| compound | space group | system | functional | result | experiment |
|---|---|---|---|---|---|
| Li7O6Ti | R3 | - | PBEsol | density 2.580 g/cm^3; average nearest-neighbor distance 1.906 Å; a-axis length 5.527 Å; lattice constant c 14.04 Å; mean Ti-site bond distance (CN = 6) 1.976 Å | - |
| Al2SeS | P3m1 | P3m1 order with 0% unlike pairs | r²SCAN+D3(BJ) | density 2.953 g/cm^3; average nearest-neighbor distance 2.373 Å | - |
| HfO6Sn2Ti | Amm2 | - | PBEsol | density 6.991 g/cm^3; average nearest-neighbor distance 1.969 Å; a-axis length 7.823 Å; b lattice parameter 5.735 Å; lattice constant c 5.927 Å; mean Sn-site bond distance (CN = 5) 2.448 Å | - |
| BiCa2O6Ti | Fm-3m | - | PBEsol | density 5.339 g/cm^3; average nearest-neighbor distance 2.139 Å; a-axis length 8.137 Å; mean Ca-site bond distance (CN = 12) 2.879 Å | - |
| NiSeSn | P2_13 | - | PBE | density 7.466 g/cm^3; average nearest-neighbor distance 2.500 Å; a-axis length 6.110 Å; mean Ni-site bond distance (CN = 6) 2.528 Å | - |
| Li2MoF6 (lithium hexafluoromolybdate(IV)) | P4_2/mnm | - | PBE | density 3.525 g/cm^3; average nearest-neighbor distance 1.995 Å; a-axis length 4.741 Å; lattice constant c 9.380 Å; mean Mo-site bond distance (CN = 6) 1.977 Å | a = 4.686, c = 9.191 Å (diffraction) |
| AsGa4P2Sb | P-42m | - | r2SCAN | density 4.882 g/cm^3; average nearest-neighbor distance 2.431 Å; a-axis length 5.671 Å; lattice constant c 5.684 Å; mean Ga-site bond distance (CN = 4) 2.460 Å | - |
| Y2MnTiO6 | P4/mmm | - | PBE | density 5.495 g/cm^3; average nearest-neighbor distance 2.052 Å; a-axis length 3.870 Å; lattice constant c 7.598 Å; mean Mn-site bond distance (CN = 6) 1.916 Å | - |
| orthorhombic perovskite sodium antimonate | - | initial space group Pna21 | r2SCAN | density 5.675 g/cm^3; average nearest-neighbor distance 2.041 Å; a-axis length 5.462 Å; b lattice parameter 7.672 Å; lattice constant c 5.383 Å; smallest separation between any sodium atom and another atom 2.288 Å | a = 5.438, b = 7.662, c = 5.382 Å (diffraction, on the paper's own axes); NaSbO3 (R-3): density 4.8 g/cm³ (powder, commercial grade, about 95% pure) |
| Pb2Se3Te3Zr2 | Amm2 | - | PBEsol | density 6.383 g/cm^3; average nearest-neighbor distance 2.771 Å; a-axis length 6.412 Å; b lattice parameter 7.394 Å; lattice constant c 13.35 Å; mean Pb-site bond distance (CN = 12) 3.758 Å | - |
| ordered RbBr0.5I0.5 | P4/mmm | - | PBEsol | density 3.505 g/cm^3; average nearest-neighbor distance 3.550 Å; a-axis length 5.020 Å; lattice constant c 7.101 Å; mean Rb-site bond distance (CN = 6) 3.550 Å | - |
| rock-salt tin(II) selenide | - | +1.2% equibiaxial strain in (110) | PBE | density 5.817 g/cm^3; average nearest-neighbor distance 3.034 Å; shortest Sn–neighbor distance in the first coordination shell 3.034 Å; maximum first-shell bond length around tin 3.065 Å; relative change in the (110) interplanar spacing -0.841 % | unstrained SnSe (orthorhombic distorted rock salt, Pnma): density 6.18 g/cm³ (300 K) |